{"compound": "AlCsAsH", "space_group": "No. 156", "system": "+2.4% biaxial strain parallel to (0001), zero out-of-plane strain", "method": "DFT-PBEsol", "hole mass (harmonic mean over directions) [m_e]": 1.758, "energy relative to the unstrained cell [meV/atom]": 8.505, "mean in-plane stress, positive in tension [GPa]": 2.237}
{"compound": "Ge13SiC2", "space_group": "Cm", "system": "-1% uniaxial strain along [001]", "method": "DFT-HSE06", "volume [Å³ per atom]": 19.4}
{"compound": "Ti3VSe3Te5", "space_group": "P3m1", "method": "rev-vdW-DF2", "density of states within about 0.4 eV of the Fermi level [states/eV per atom]": 0.658, "spin polarisation near the Fermi level [%]": -3.56, "largest spin moment on one atom [μB]": 0.849}
{"compound": "ordered CaIn0.5Ga0.5N", "space_group": "No. 99", "method": "SG4", "volume [Å³ per atom]": 16.7}
{"compound": "Cd5MgS3Te3", "space_group": "No. 156", "method": "DFT-r2SCAN", "volume [Å³ per atom]": 29.9}
{"compound": "Rh2YGeP", "space_group": "No. 107", "method": "RPA@r2SCAN", "formation energy [eV per atom]": -1.02}
{"compound": "W2ZrS5Te", "space_group": "Cm", "method": "HSE06+D3", "volume [Å³ per atom]": 21.1}
{"compound": "titanium carbide (Ti2C)", "space_group": "No. 164", "method": "GFN1-xTB (tight binding)", "bulk modulus [GPa]": 206}
{"compound": "calcium oxide (CaO)", "system": "under biaxial strain of -1.2% in the (110) plane", "method": "HSE12", "volume [Å³ per atom]": 13.5, "lab value": "unstrained CaO (Fm-3m): volume 13.92 Å³/atom (300 K, diffraction)"}
{"compound": "CdFeRh4Al2 intermetallic", "space_group": "No. 123", "method": "N12", "volume [Å³ per atom]": 14.0}
{"compound": "Pd2NiSn4 intermetallic", "space_group": "No. 166", "system": "ε_[1-100] = +4.5%, uniaxial", "method": "DFT-r2SCAN", "remark": "doubtful: the k-mesh, or the interpolation on it, may be too coarse", "lattice constant c [Å]": 27.43, "shortest distance from Pd to its first shell of neighbours [Å]": 2.588, "longest distance from Pd to its first shell of neighbours [Å]": 2.896}
{"compound": "titanium selenide (TiSe)", "space_group": "No. 62", "method": "DFT-PBEsol", "volume [Å³ per atom]": 16.9, "lab value": "volume 17.56 Å³/atom (diffraction)"}
{"compound": "Ru2CoPt4Cu intermetallic", "space_group": "No. 123", "system": "under biaxial strain of -0.5% in the (001) plane", "method": "DFT-HSE06", "net magnetic moment [μB per atom]": 1.01}
{"compound": "tantalum lead carbide (Ta3PbC)", "space_group": "No. 63", "method": "SOGGA11", "density of states within about 0.2 eV of the Fermi level [states/eV per atom]": 0.569}
{"compound": "Mn2Ti2CSi2", "space_group": "I4/mmm", "system": "on the lattice of Mn2Zr2CSi2", "method": "PET-OMat-S (machine-learned potential)", "bulk modulus [GPa]": 93}
{"compound": "silver indium tin antimonide (Ag4In2SnSb)", "space_group": "No. 6", "method": "MACE-MPA-0 (machine-learned potential)", "remark": "doubtful: it relaxed to a cell whose proportions differ from the given one's by over 8%", "formation energy [eV per atom]": 0.01}
{"compound": "lithium mercury thallium telluride (LiHg2TlTe4)", "space_group": "No. 5", "method": "DFT-r2SCAN", "remark": "doubtful: it includes the strain energy of another functional's geometry", "energy relative to the I-42m order [meV/atom]": 0.927}
{"compound": "C12H16Cl2AuN4O2", "space_group": "No. 2", "method": "r2SCAN+D3(BJ)", "volume [Å³ per atom]": 10.0}
{"compound": "Hf3Rh2PdAl3", "space_group": "P-62m", "system": "-1% biaxial strain in the (0001) plane", "method": "DFT-r2SCAN", "lattice constant a [Å]": 7.059, "lattice constant c [Å]": 3.509, "density [g/cm³]": 10.19, "mean distance to the nearest neighbour [Å]": 2.635, "shortest distance from Pd to its first shell of neighbours [Å]": 2.529, "longest distance from Pd to its first shell of neighbours [Å]": 2.529}
{"compound": "orthorhombic LuLaO3", "system": "under biaxial strain of -3.6% in the (100) plane", "method": "SevenNet-0 (machine-learned potential)", "energy relative to the unstrained cell [meV/atom]": 27.57, "mean in-plane stress, positive in tension [GPa]": -8.494}
{"compound": "titanium iridium silicide (TiIrSi)", "space_group": "No. 62", "system": "at a pressure of 5 GPa", "method": "DFT-PBEsol", "reflectance at 589 nm [%]": 51.41, "refractive index at 589 nm": 3.688, "extinction coefficient at 589 nm": 2.896, "refractive index at 193 nm": 1.939, "extinction coefficient at 193 nm": 2.235}
{"compound": "β-GaS", "system": "shear strain of +6.75% between the [11-20] and [1-100] directions", "method": "HSE06+D3", "mean electron effective mass [electron masses]": 0.48}
{"compound": "sodium iron aluminum hydride (NaFeAlH6)", "space_group": "No. 149", "system": "under biaxial strain of -1.5% in the (0001) plane", "method": "PET-MAD-S 1.6 (machine-learned potential)", "energy relative to the unstrained cell [meV/atom]": 2.349, "mean in-plane stress, positive in tension [GPa]": -2.875}
{"compound": "chalcopyrite AlAgSe2", "system": "ε_[001] = +1%, uniaxial", "method": "GLLB-SC", "calculated band gap [eV]": 2.58, "lab value": "unstrained AlAgSe2 (chalcopyrite, I-42d): band gap 2.55 eV"}